DFT results

Task: estimate the r²SCAN result for Sr$_{2}$IrO$_{4}$ (No. 142).
Answer: shear modulus 54 GPa and elastic modulus 143 GPa

Q: What does r²SCAN give for ScW$_{6}$O$_{12}$ (No. 148)?
A: The atomic volume is 12.2 Å3/atom.

Q: What does r²SCAN give for LiAgB$_{2}$S$_{4}$ (No. 82)?
A: The ΔH$_{f}$ is -0.62 eV/atom.

Q: What does r²SCAN+rVV10 give for FrCu7 (C2/m)?
A: The ΔH$_{f}$ is 0.12 eV/atom.

Task: estimate the r²SCAN+rVV10 result for Cs2RbBi2Ta3O12 (P21/m).
Answer: magnetic moment per atom 0.00 μB/atom

Q: What does r²SCAN give for B$_{2}$O$_{3}$-I (01$\bar{1}$1)?
A: The E$_{surf}$ is 0.38 J m-2.
Experimentally, B2O3 (phase not stated) has a mean surface energy of 0.096 J/m² (solid).

Q: What does r²SCAN+rVV10 give for ordered Mg$_{0.25}$Zn$_{0.75}$Te$_{0.25}$S$_{0.75}$ (No. 156) (gap: HSE06, wavelength: 589, thickness: 500)?
A: The calculated Kane energy parameter of the lowest vertical band-to-band transition is 0.43 eV.

Task: estimate the r²SCAN result for V2InC (P63/mmc).
Answer: ΔH$_{f}$ -0.44 eV/atom

Q: What does r²SCAN give for VMnAu$_{2}$ (No. 99)?
A: The ΔH$_{f}$ is -0.20 eV/atom.

Task: estimate the r²SCAN result for Sc6UO12 (R-3).
Answer: ΔH$_{f}$ -3.74 eV/atom

Task: estimate the r²SCAN+rVV10 result for ordered Ga$_{0.5}$Al$_{0.5}$Te (No. 8).
Answer: calculated minimum vertical gap between the valence and conduction bands 1.74 eV

Task: estimate the r²SCAN result for In$_{2}$P$_{3}$N$_{7}$ (102) (No. 113).
Answer: E$_{surf}$ 1.48 J m-2

Q: What does r²SCAN give for CuScTiSe$_{2}$S$_{2}$ (No. 91)?
A: The compression modulus is 82 GPa.

Task: estimate the r²SCAN result for the (112) surface of ZrCuSi (Pnma).
Answer: vacuum work function 4.19 eV

Task: estimate the r²SCAN result for isoferroplatinum (FePt$_{3}$).
Answer: atomic volume 14.7 Å3/atom
In the lab, FePt3 (Pm-3m) shows a volume of 14.42 Å³/atom (diffraction).

Q: What does r²SCAN+U give for YAl$_{7}$Cr$_{8}$Sb$_{8}$O$_{48}$ (No. 35) (remark: the magnetic order is undecided)?
A: The magnetic moment per atom is 0.22 μB/atom.

Task: estimate the r²SCAN+U result for Mn$_{2}$AuInTe$_{2}$O$_{12}$ (No. 2).
Answer: calculated minimum vertical gap between the valence and conduction bands 1.03 eV

Q: What does vdW-DF-cx give for YTe$_{3}$ (No. 63)?
A: The ΔH$_{f}$ is -0.98 eV/atom.

Task: estimate the r²SCAN result for ZrW4Zn (P4/nmm).
Answer: compression modulus 194 GPa

Q: What does LDA give for Ti$_{5}$Al$_{3}$N$_{3}$ (No. 156) (compare: mixture)?
A: The volume in the local-density approximation is 12.29 Å3/atom and the LDA formation energy is -1.387 eV/atom.

Task: estimate the r²SCAN result for the (0001) surface of Ir3Si2 (P-3m1).
Answer: vacuum work function 5.24 eV

Task: estimate the r²SCAN result for Pb$_{2}$Sn$_{5}$O$_{14}$ (No. 136).
Answer: ΔH$_{f}$ -1.59 eV/atom

Task: estimate the r²SCAN result for Hf4CN (P-3m1).
Answer: calculated density 12.84 g cm⁻³, atomization energy per atom 7.34 eV/atom and electronic density of states at the Fermi level N(E$_{F}$) 0.703 per eV per atom

Task: estimate the HSE result for GdAg$_{15}$Hg$_{8}$CdGe$_{7}$Te$_{16}$Se$_{16}$ (No. 1).
Answer: calculated minimum vertical gap between the valence and conduction bands 0.71 eV